First-principles data

## BST50 (Cm), applied [100]–[010] shear of +4.5%
GGA-PBEsol results
mean electron mass: 0.62 electron masses

## SnTiBiLiO$_6$ (R3)
HSEsol results
theoretical smallest direct gap: 3.551 eV

## Li2CdZnF6 (R3), -1.5% biaxial strain in the (11-20) plane, other dimensions held
GGA-PBEsol results
energy relative to the unstrained cell: 2.277 meV/atom
mean in-plane stress, positive in tension: -1.997 GPa

## MoP (I41md)
r2SCAN meta-GGA results
lowest optical phonon at the zone centre (negative if imaginary): 149.7 cm⁻¹

## C15 V$_2$Hf
r2SCAN meta-GGA results
volume: 16.1 Å³ per atom
experiment: volume 16.54 Å³/atom (diffraction)

## delta′-niobium nitride (P6$_3$/mmc), input structure in space group P63/mmc
r2SCAN meta-GGA results
elastic Debye temperature: 758.1 K
experiment: NbN (phase not stated): Debye temperature 309 K

## TaHf$_2$TiSi$_4$ (Pmmm)
PET-OMat-S (machine-learned potential) results
shear modulus (Hill average): 45.87 GPa
Young's modulus (Hill average): 123.6 GPa
Poisson's ratio (Hill average): 0.348
longitudinal speed of sound in a polycrystal: 4.731 km/s
transverse speed of sound in a polycrystal: 2.287 km/s
elastic Debye temperature: 300.4 K

## CdPbSiTe$_4$ (R3m)
SevenNet-l3i5 (machine-learned potential) results
volume: 30.5 Å³ per atom

## NaAgHI (P4mm)
GGA-PBE results
density: 4.423 g/cm³
mean distance to the nearest neighbour: 2.496 Å
lattice constant a: 4.077 Å
mean distance from the Ag site to its 4 nearest neighbours: 2.880 Å

## trigonal Cd₃SSeTe (P3m1, no. 156), (112̄0) in-plane biaxial strain of -1%
PET-OMAD-S (machine-learned potential) results
volume: 28.6 Å³ per atom

## TiS (P63/mmc)
GGA-PBE results
lattice constant a: 3.258 Å
lattice constant c: 6.464 Å
density: 4.466 g/cm³
mean distance to the nearest neighbour: 2.480 Å
shortest distance from Ti to its first shell of neighbours: 2.480 Å
longest distance from Ti to its first shell of neighbours: 2.480 Å
experiment: a = 3.299, c = 6.38 Å (NiAs type, 298 K), density 4.46 g/cm³

## Nb$_2$NAsO (P2/m), P = 2 GPa
GGA-PBEsol results
volume: 17.7 Å³ per atom

## MnInCa$_2$O$_5$ (Ima2)
PBE+U results
largest spin moment on one atom: 3.900 μB

## HfAuGa (P-6m2), +3% biaxial strain in the (0001) plane
GGA-PBE results
density of states within about 0.2 eV of the Fermi level: 0.470 states/eV per atom
energy relative to the unstrained cell: 25.98 meV/atom
mean in-plane stress, positive in tension: 7.421 GPa

## MoSSe (P3m1)
PET-OMAD-S+D3(BJ) (machine-learned potential) results
volume: 17.4 Å³ per atom

## GaInSc$_2$O$_6$ (P$\bar{3}$m1), uniaxial [0001] strain of -1.5%
GGA-PBE results
mean transverse strain: 0.285 %

## PbTiPBr, nanosheet
GGA-PBEsol results
net moment: 0.10 μB per atom

## Fe3SeTe2 (P4mm), -3% uniaxial strain along [100]
PBE+D3(BJ) results
density of states within about 0.4 eV of the Fermi level: 0.709 states/eV per atom
spin polarisation near the Fermi level: 6.39 %
largest spin moment on one atom: 2.109 μB
energy relative to the unstrained cell: 3.329 meV/atom
uniaxial stress, positive in tension: -1.757 GPa

## Hf3Si3N8 (Pm)
WC results
remark: doubtful
hole mass (harmonic mean over directions): 1.462 m_e

## AlLuLa$_2$O$_6$ (C2/m)
r2SCAN meta-GGA results
lattice constant a: 9.717 Å
lattice constant b: 5.616 Å
lattice constant c: 5.674 Å
density: 7.493 g/cm³
mean distance to the nearest neighbour: 2.039 Å
β of the conventional cell: 124.5 °

## Zn$_2$Mg$_5$O$_7$ (C2/m), uniaxial [010] strain of +3%
GGA-PBEsol results
remark: without LO-TO splitting
top optical phonon: 574 cm⁻¹

## lutetium pyrogermanate (Fd$\bar{3}$m), constrained to the Lu$_2$Zr$_2$O$_7$ lattice
MACE-MPA-0 (machine-learned potential) results
shear modulus (Hill average): 57.23 GPa
Young's modulus (Hill average): 138.5 GPa
elastic constant C11: 213.0 GPa
elastic constant C12: 12.87 GPa
elastic constant C44: 38.66 GPa
Poisson's ratio (Hill average): 0.210

## ordered InGa₀.₅Al₀.₅O₃ (R3)
GGA-PBEsol results
energy of formation: -2.01 eV per atom

## Pb$_8$S$_6$SeTe (R$\bar{3}$m), uniaxial [0001] strain of -1.5%
WC results
remark: doubtful: the gap is so narrow that the bands may be inverted
hole mass (harmonic mean over directions): 0.116 m_e

## Ge2TeSe (Pmc21), -2.4% uniaxial strain along [100]
rev-vdW-DF2 results
volume: 26.0 Å³ per atom

## Ga3AlN4 (P3m1), +3% biaxial strain in the (0001) plane, other dimensions held
PBE+D4 results
theoretical band gap: 1.93 eV
experiment: Al0.25Ga0.75N (alloy, amorphous): optical gap 4.1 eV (film, from transmission cutoff near 300 nm, UV-visible transmission)

## CuC$_5$N$_3$H$_4$S (P2$_1$), P = 4 GPa
HSEsol results
theoretical band gap: 2.36 eV

## rock-salt lithium chloride, uniaxial [111] strain of +1%
r2SCAN meta-GGA results
lattice constant a: 5.128 Å
density: 2.088 g/cm³
mean transverse strain: -0.195 %
experiment: unstrained LiCl (fcc, Fm-3m): a = 5.06 Å (0 K, extrapolated from room temperature to static limit, zero-point motion removed); unstrained LiCl (rock-salt, Fm-3m): density 2.068 g/cm³ (298 K)

## SnZrBa$_2$O$_6$ (P4/mmm), P = 5 GPa
GGA-PBEsol results
volume: 13.9 Å³ per atom

## MoSiC$_2$ (P6$_3$mc), +1% biaxial strain parallel to (0001)
MACE-MPA-0 (machine-learned potential) results
lowest optical phonon at the zone centre (negative if imaginary): 82.38 cm⁻¹

## ZrTa3Si4 (Pmm2)
GGA-PBEsol results
energy of formation: -0.37 eV per atom

## ZnSnPbS$_3$ (I4mm)
PET-OMAD-S (machine-learned potential) results
volume: 22.4 Å³ per atom